Calculated properties

Sc6Pd3LiAg2 (Immm) by HISS → volume 19 Å³ per atom
elpasolite AlKCs$_2$F$_6$ by DFT-PBEsol → volume 17 Å³ per atom
CrB-type ScSi by DFT-HSE06 → volume 18 Å³ per atom
hexagonal CdS, uniaxial [1-100] strain of -0.75% by PET-OMAD-S (machine-learned potential) → volume 25 Å³ per atom [experiment: unstrained CdS (P63mc): volume 25.12 Å³/atom (diffraction)]
FeB$_2$ (#59) by MS-B86bl → volume 8 Å³ per atom [experiment: FeB2 (P6/mmm): volume 8.12 Å³/atom (diffraction)]
Mo$_2$NbSe$_2$Te$_4$ (#156), under an applied pressure of 3 GPa by r2SCAN+rVV10 → volume 24 Å³ per atom
W$_4$Te$_5$Se$_3$ (#8) by rVV10 → volume 25 Å³ per atom
CaBaSbF (#129) by BEEF-vdW → volume 31 Å³ per atom